DFT results

At the PET-OMat-S (machine-learned potential) level, ZrPd2Au in I4/mmm, tetragonal (at a pressure of 10 GPa) shows a volume of 16.1 Å³ per atom.

At the DFT-r2SCAN level, Ti3Mo2Rh in P4/mmm shows a volume of 15.3 Å³ per atom.

According to DFT-r2SCAN, CuAl3 in P-3m1, trigonal has a volume of 14.6 Å³ per atom.

According to rigid-ion Morse (force field), Mg3ZnO4 in Pmm2, orthorhombic (+3% equibiaxial strain in (001)) has a volume of 11.4 Å³ per atom.

At the rigid-ion Morse (force field) level, Ba4Ge3O10 in I4/mmm, tetragonal (-0.75% [110] uniaxial strain) shows a volume of 13.0 Å³ per atom.

At the vdW-DF level, rock-salt YN (+1% equibiaxial strain in (001)) shows a volume of 15.4 Å³ per atom. When unstrained YN (Fm-3m) is measured, the volume is 14.50 Å³/atom (diffraction).

At the DFT (LDA) level, L12 HfPt3 in Pm-3m (-1.5% biaxial strain in the (001) plane) shows a volume of 15.2 Å³ per atom. As measured, unstrained HfPt3 (P63/mmc) has a volume of 15.83 Å³/atom (diffraction).

At the DFT-PBEsol level, KGdTe2 in R-3m, rhombohedral (+1.6% [0001] uniaxial strain) shows a volume of 35.1 Å³ per atom. When unstrained KGdTe2 (R-3m) is measured, the volume is 35.66 Å³/atom (diffraction).

At the DFT-r2SCAN level, Ti2Pt2Ni2InAl in P-4m2, tetragonal (at a pressure of 9 GPa) shows a volume of 14.0 Å³ per atom.

At the r²SCAN+D3(BJ) level, Ag2Ga2S3Te in P3m1, trigonal shows a volume of 23.6 Å³ per atom.

At the MACE-MPA-0 (machine-learned potential) level, MgLa2TiO6 in R-3, rhombohedral shows a volume of 12.4 Å³ per atom. In the lab, MgLa2TiO6 (P21/c) shows a volume of 12.10 Å³/atom (diffraction).

At the DFT-PBEsol level, GaAl2N3 in P3m1, trigonal shows a volume of 10.8 Å³ per atom.